Simulation summary

Calculations on the (1 1 0) facet of cubic gallium antimonide (6.6 Å thick film) with revPBE yield an electron affinity χ of 4.35 eV. Experimentally, it has an electron affinity of 4.06 eV (single crystal, (110) face, photoelectric threshold minus gap).
With DFT (LDA), we obtain for Ti substituting for Nb in SbNbS4 (P3m1) (1 in 4) a mean density of states in a window of roughly ±0.4 eV centred on EF of 0.530 states/eV per atom.
Calculations on the neutral point defect V_{Se} (site 1 of 4) in Ge1 Sb2 Se4 (R3m) (28-atom simulation cell, with respect to the elemental phases) with DFT (PBEsol) (remark: doubtful: it includes the strain energy of another functional's geometry) yield a defect formation energy of 1.76 eV.
Calculations on the (0 1 0) facet of bismuth selenoiodide (Pnma) (8.4 Å thick film) with hybrid DFT (HSE06) yield an electron affinity χ of 3.97 eV. Experimentally, BiSeI (Pnma) has an electron affinity of 4.1 eV (film, UPS ionisation energy minus the measured optical gap).